## Ag2Ru5 in I4/mmm
r2SCAN meta-GGA results
lattice parameter a: 2.708 Å
lattice constant c: 27.84 Å
volumetric mass density: 11.73 g/cm^3
average nearest-neighbor distance: 2.646 Å

## silver bismuth telluride in R-3m
DFT (PBEsol) results
lattice parameter a: 4.350 Å
lattice constant c: 20.59 Å
volumetric mass density: 8.443 g/cm^3
average nearest-neighbor distance: 2.998 Å
measured: AgBiTe2 (phase not stated): density = 8.14 g/cm³ (X-ray density)

## Al₂Mn₅ in C2/m, at p = 6 GPa
r2SCAN meta-GGA results
lattice parameter a: 8.912 Å
b: 2.787 Å
lattice constant c: 6.219 Å
volumetric mass density: 7.151 g/cm^3
average nearest-neighbor distance: 2.360 Å
mean distance d_avg of the 12 nearest atoms from the Mn site: 2.525 Å

## BaBi2O4 in C2/m, +1.2% biaxial strain in the (100) plane
r2SCAN+D3(BJ) results
lattice parameter a: 19.54 Å
b: 4.482 Å
lattice constant c: 6.225 Å
volumetric mass density: 7.551 g/cm^3
average nearest-neighbor distance: 2.145 Å
minimum first-shell distance around Ba: 2.647 Å

## AlGa₂NAs₂ in I-4m2, at p = 10 GPa
r2SCAN meta-GGA results
lattice parameter a: 3.647 Å
lattice constant c: 15.27 Å
volumetric mass density: 5.403 g/cm^3
average nearest-neighbor distance: 2.184 Å
minimum first-shell distance around N: 2.037 Å
d_max from N to its first coordination shell: 2.037 Å

## ScYCs₂S₄ in P-3m1
r2SCAN meta-GGA results
lattice parameter a: 3.987 Å
lattice constant c: 16.01 Å
volumetric mass density: 3.978 g/cm^3
average nearest-neighbor distance: 2.894 Å

## BiAlO₂ in C2/m
DFT (PBEsol) results
lattice parameter a: 5.324 Å
b: 3.074 Å
lattice constant c: 6.891 Å
volumetric mass density: 8.164 g/cm^3
average nearest-neighbor distance: 2.102 Å
Bi–neighbour distance averaged over the 2 closest atoms: 2.408 Å

## ZrHfS₃Se in Pm, +2% uniaxial strain parallel to [001]
HSE06+D3 results
lattice parameter a: 6.089 Å
b: 3.658 Å
lattice constant c: 6.473 Å
volumetric mass density: 5.124 g/cm^3
average nearest-neighbor distance: 2.562 Å
minimum first-shell distance around S: 2.528 Å

## La₂Y₂PSbBi₂ in P2/m
r2SCAN meta-GGA results
lattice parameter a: 7.762 Å
b: 4.437 Å
lattice constant c: 7.786 Å
volumetric mass density: 6.752 g/cm^3
average nearest-neighbor distance: 3.105 Å
lattice angle β of the conventional cell: 109.7 degrees

## SnLi₂GeS₄ in Cm
HSE06 hybrid DFT results
lattice parameter a: 8.317 Å
b: 9.172 Å
lattice constant c: 5.951 Å
volumetric mass density: 3.202 g/cm^3
average nearest-neighbor distance: 2.336 Å
lattice angle β of the conventional cell: 130.4 degrees

## KGaSnS4 in I-4, +0.75% biaxial strain in the (001) plane
r2SCAN meta-GGA results
lattice parameter a: 6.825 Å
lattice constant c: 8.608 Å
volumetric mass density: 2.947 g/cm^3
average nearest-neighbor distance: 2.431 Å
minimum first-shell distance around K: 3.128 Å
d_max from K to its first coordination shell: 3.128 Å
measured: unstrained KGaSnS4 (cubic, Pa-3): density = 3.19 g/cm³ (single crystal, calculated from X-ray cell)

## Ga₄Te₃Se₃ in P1, at p = 8 GPa
r2SCAN meta-GGA results
lattice parameter a: 6.596 Å
b: 6.684 Å
volumetric mass density: 6.138 g/cm^3
average nearest-neighbor distance: 2.402 Å
minimum first-shell distance around Ga: 2.309 Å
d_max from Ga to its first coordination shell: 2.600 Å

## GeSiS₄ in I-4
r2SCAN meta-GGA results
lattice parameter a: 5.608 Å
lattice constant c: 8.848 Å
volumetric mass density: 2.733 g/cm^3
average nearest-neighbor distance: 2.148 Å

## Zn₃AuPd₂ in P4/mmm, at p = 2.5 GPa
r2SCAN meta-GGA results
lattice parameter a: 2.935 Å
lattice constant c: 9.948 Å
volumetric mass density: 11.74 g/cm^3
average nearest-neighbor distance: 2.638 Å
minimum first-shell distance around Au: 2.732 Å
d_max from Au to its first coordination shell: 2.935 Å

## CuCoWTi in Pmmm, +2% uniaxial strain parallel to [001]
r2SCAN meta-GGA results
lattice parameter a: 3.511 Å
b: 3.758 Å
lattice constant c: 4.012 Å
volumetric mass density: 11.11 g/cm^3
average nearest-neighbor distance: 2.571 Å
minimum first-shell distance around Ti: 2.571 Å

## gamma-Si3N4 in Fd-3m
HSE06 hybrid DFT results
lattice parameter a: 7.711 Å
volumetric mass density: 4.064 g/cm^3
average nearest-neighbor distance: 1.799 Å
minimum first-shell distance around Si: 1.769 Å
d_max from Si to its first coordination shell: 1.872 Å
measured: a = 7.738 Å (γ, spinel), density = 4 g/cm³ (cubic spinel, X-ray density, X-ray diffraction)

## TaRhPtZn in I-4m2
r2SCAN meta-GGA results
lattice parameter a: 3.983 Å
lattice constant c: 7.482 Å
volumetric mass density: 15.23 g/cm^3
average nearest-neighbor distance: 2.732 Å

## tetragonal barium tungstate
HSE06 hybrid DFT results
lattice parameter a: 5.655 Å
lattice constant c: 12.73 Å
volumetric mass density: 6.283 g/cm^3
average nearest-neighbor distance: 1.940 Å
measured: a = 5.615, c = 12.733 Å (powder, diffraction), density = 6.4 g/cm³ (tetragonal)

## HgZnS2 in Pna21
r2SCAN meta-GGA results
lattice parameter a: 6.877 Å
b: 8.001 Å
lattice constant c: 6.548 Å
volumetric mass density: 6.086 g/cm^3
average nearest-neighbor distance: 2.389 Å
S–neighbour distance averaged over the 4 closest atoms: 2.451 Å

## CrNb₃C₄ in Pm-3m
r2SCAN meta-GGA results
lattice parameter a: 4.430 Å
volumetric mass density: 7.237 g/cm^3
average nearest-neighbor distance: 2.215 Å

## Y₂PTe in C2/m
r2SCAN meta-GGA results
lattice parameter a: 7.144 Å
b: 4.127 Å
lattice constant c: 7.435 Å
volumetric mass density: 5.380 g/cm^3
average nearest-neighbor distance: 2.888 Å
Te–neighbour distance averaged over the 6 closest atoms: 3.135 Å

## NaSbO2 in C2/c
HSE06 hybrid DFT results
lattice parameter a: 7.484 Å
b: 7.949 Å
lattice constant c: 5.512 Å
volumetric mass density: 4.577 g/cm^3
average nearest-neighbor distance: 2.056 Å
lattice angle β of the conventional cell: 128.5 degrees

## rutile SnO2 in P42/mnm
HSE06 hybrid DFT results
lattice parameter a: 4.755 Å
lattice constant c: 3.188 Å
volumetric mass density: 6.942 g/cm^3
average nearest-neighbor distance: 2.059 Å
minimum first-shell distance around O: 2.059 Å
d_max from O to its first coordination shell: 2.060 Å
measured: a = 4.74, c = 3.19 Å (rutile), density = 6950 kg/m³ (tetragonal, 293 K)

## Ni₈CrV in P4/m
r2SCAN meta-GGA results
lattice parameter a: 5.553 Å
lattice constant c: 3.447 Å
volumetric mass density: 8.942 g/cm^3
average nearest-neighbor distance: 2.451 Å
minimum first-shell distance around Cr: 2.447 Å
d_max from Cr to its first coordination shell: 2.474 Å

## YIr2Al3 in P6/mmm
r2SCAN meta-GGA results
lattice parameter a: 5.390 Å
lattice constant c: 4.065 Å
volumetric mass density: 8.997 g/cm^3
average nearest-neighbor distance: 2.652 Å

## Mg₃HgSe₃Te in P3m1, (11-20) in-plane biaxial strain of +1.2%
HSE06 hybrid DFT results
lattice parameter a: 4.376 Å
lattice constant c: 14.16 Å
volumetric mass density: 4.568 g/cm^3
average nearest-neighbor distance: 2.638 Å
minimum first-shell distance around Hg: 2.680 Å
d_max from Hg to its first coordination shell: 2.779 Å

## Cu₅Ag in P4/mmm, -1.5% uniaxial strain parallel to [110]
r2SCAN meta-GGA results
remark: doubtful: the k-mesh, or the interpolation on it, may be too coarse
lattice parameter a: 2.640 Å
lattice constant c: 10.72 Å
minimum first-shell distance around Cu: 2.500 Å
average transverse strain: 0.737 %

## Cd5ZnSeS3Te2 in Cm
HSE06 hybrid DFT results
lattice parameter a: 15.87 Å
b: 4.304 Å
lattice constant c: 10.24 Å
volumetric mass density: 5.205 g/cm^3
average nearest-neighbor distance: 2.548 Å
lattice angle β of the conventional cell: 105.1 degrees

## Pt₃SnTiSe₁₀ in P3m1, at p = 1.5 GPa
r2SCAN+D3(BJ) results
lattice parameter a: 3.707 Å
lattice constant c: 27.02 Å
volumetric mass density: 7.962 g/cm^3
average nearest-neighbor distance: 2.552 Å
mean distance d_avg of the 6 nearest atoms from the Ti site: 2.582 Å

## Sr2AlO3H in I4mm, -1.5% biaxial strain in the (110) plane
r2SCAN meta-GGA results
lattice parameter a: 3.736 Å
lattice constant c: 12.65 Å
volumetric mass density: 4.728 g/cm^3
average nearest-neighbor distance: 2.109 Å
minimum first-shell distance around Sr: 2.465 Å
d_max from Sr to its first coordination shell: 2.693 Å

## SnPdBaSi₂ in I4mm
r2SCAN meta-GGA results
lattice parameter a: 4.618 Å
lattice constant c: 10.56 Å
volumetric mass density: 6.175 g/cm^3
average nearest-neighbor distance: 2.738 Å
minimum first-shell distance around Sn: 2.789 Å
d_max from Sn to its first coordination shell: 2.804 Å

## WTa₃Si₂ in Fmm2
r2SCAN meta-GGA results
lattice parameter a: 5.037 Å
b: 8.597 Å
lattice constant c: 8.647 Å
volumetric mass density: 13.89 g/cm^3
average nearest-neighbor distance: 2.576 Å